| Formula | Space group | System | measured | Theory | Remark | Result |
|---|---|---|---|---|---|---|
| Mn1 Pt3 | P63/mmc, hexagonal | (0001) facet, slab thickness = 9.0 Å | - | r²SCAN | - | density of electronic states g(E) within roughly 0.2 eV on either side of the Fermi level 0.932 states/eV per atom; spin polarisation of the electronic states near the Fermi level -5.67 %; largest local spin magnetic moment μ_spin 4.311 Bohr magnetons |
| ordered Hg0.5Zn0.5Te | Pna21, orthorhombic | (010) facet, slab thickness = 8.9 Å | - | r²SCAN | - | electron affinity (EA) 3.7 eV |
| As1 N2 P1 V4 | P-6m2, hexagonal | (11-20) facet, slab thickness = 4.5 Å | - | HSEsol | doubtful: it includes the strain energy of another functional's geometry | γ_surf 1.7 J/m^2 |
| In4 Sn1 | C2/m, monoclinic | - | - | GGA-PBEsol | - | density of electronic states g(E) within roughly 0.4 eV on either side of the Fermi level 0.469 states/eV per atom |
| Cu2 Hf1 Si2 | I4/mmm, tetragonal | (100) facet, slab thickness = 7.4 Å | - | LDA | - | vacuum work function 4.7 eV |
| δ-AuSn | - | - | - | HSE03 | - | density of electronic states g(E) within roughly 0.4 eV on either side of the Fermi level 0.301 states/eV per atom |
| barium zinc oxysulfide (BaZnOS) | Pca21, orthorhombic | neutral vacancy on the barium sublattice (V_Ba), supercell size: 32 atoms | undoped BaZnOS (Cmcm): optical gap = 3.9 eV (give or take 0.3, at an unstated temperature, by diffuse-reflectance spectroscopy) | HSE | - | theoretical largest energy gap near the Fermi level 1.734 eV; net μ_spin per cell 2 Bohr magnetons; largest local spin magnetic moment μ_spin 0.461 Bohr magnetons |
| ordered Sn0.5Ge0.5Se0.5Te0.5 | Cc, monoclinic | bismuth substituting for tin (Bi_Sn), 1 of 8 replaced | - | GGA-PBEsol | - | a-axis length 8.612 angstrom; lattice parameter b 8.424 angstrom; c 7.261 angstrom; doped-site bond distance d_avg, averaged over the 6 nearest neighbours 3.063 angstrom; change in average atomic volume 0.348 % |
| Pt3 S3 Se7 Sn2 | P3m1, trigonal | neutral sulfur-on-selenium antisite (S_Se) (site 3 of 7), supercell size: 45 atoms | - | rVV10 | - | density of electronic states g(E) within roughly 0.4 eV on either side of the Fermi level 0.184 states/eV per atom |
| dimagnesium silicate (Mg2SiO4) | Fddd, orthorhombic | (001) facet, slab thickness = 13.5 Å | bulk Mg2SiO4 (forsterite, Pnma): band gap = 8.7 eV (300 K, normal-incidence specular reflectance) | HSE | - | theoretical minimum vertical band gap 5.133 eV |
| L12 TaIr3 | Pm-3m | - | - | MS-PBEl | - | density of electronic states g(E) within roughly 0.2 eV on either side of the Fermi level 0.353 states/eV per atom; Fermi velocity averaged over the Fermi surface 6.093 10⁵ m/s |
| Cu1 Ga1 Mg6 O8 | P4/mmm, tetragonal | - | - | r²SCAN | - | a-axis length 4.205 angstrom; c 8.561 angstrom |
| ordered NaInAs0.5P0.5 | P-1, triclinic | - | - | r²SCAN | doubtful | electron effective mass m* 0.15 mₑ |
| Au3In | Pmmn | (001) surface, 15.4 Å film | - | r2SCAN+SOC | doubtful: it includes the strain energy of another functional's geometry | γ_surf 0.7 J/m^2 |
| Al4 Mg1 Pd5 | P4/mmm, tetragonal | (110) facet, slab thickness = 8.6 Å | - | GGA-PBEsol | - | density of electronic states g(E) within roughly 0.2 eV on either side of the Fermi level 0.404 states/eV per atom |
| As1 C1 Nb1 Zr1 | P-3m1, trigonal | (11-20) facet, slab thickness = 5.0 Å | - | optB88-vdW | - | density of electronic states g(E) within roughly 0.2 eV on either side of the Fermi level 0.579 states/eV per atom |